First-principles data

According to mBEEF, MoSnS$_4$ in I4$_1$md, no. 109 has an electronic density of states near the Fermi level (within about 0.4 eV) of 0.464 states/eV per atom.
According to DFT (LDA), PbBi2S4 in R-3m has an average volume per atom of 24.8 Å^3/atom. Experiment gives PbBi2S4 (Pnma) a volume of 25.19 Å³/atom (diffraction).
According to BEEF-vdW, SnHgAgCuTe$_4$ in I$\bar{4}$, no. 82 (+1.5% biaxial strain in the (001) plane) has an average volume per atom of 34.7 Å^3/atom.
According to DFT (r2SCAN), Cu$_2$SrSe$_4$ in I4$_1$/a, no. 88 (+3.6% biaxial strain in the (001) plane) has a calculated bandgap of 0.00 eV.
At the r2SCAN+rVV10 level, ZnGeTe in P3m1 shows a mass per unit volume of 6.632 g/cm^3, an average nearest-neighbor distance ⟨d$_{NN}$⟩ of 2.739 Å, an a-axis lattice constant of 3.931 Å, a cell parameter along the c axis of 4.969 Å and an average distance from the Zn site to its 6 nearest neighbors of 2.764 Å.
At the r2SCAN-L level, ZrLa$_4$N$_5$ in I4/m, no. 87 shows an electronic density of states near the Fermi level (within about 0.2 eV) of 0.201 states/eV per atom.
At the HSE06+D3(BJ) level, C$_6$H$_{13}$ClN$_2$ in Cmc2$_1$, no. 36 shows an average volume per atom of 8.2 Å^3/atom. In the lab, it shows a volume of 8.37 Å³/atom (120 K, diffraction).
At the TPSS level, Mg2SnO4 in C2/m shows an average volume per atom of 11.6 Å^3/atom.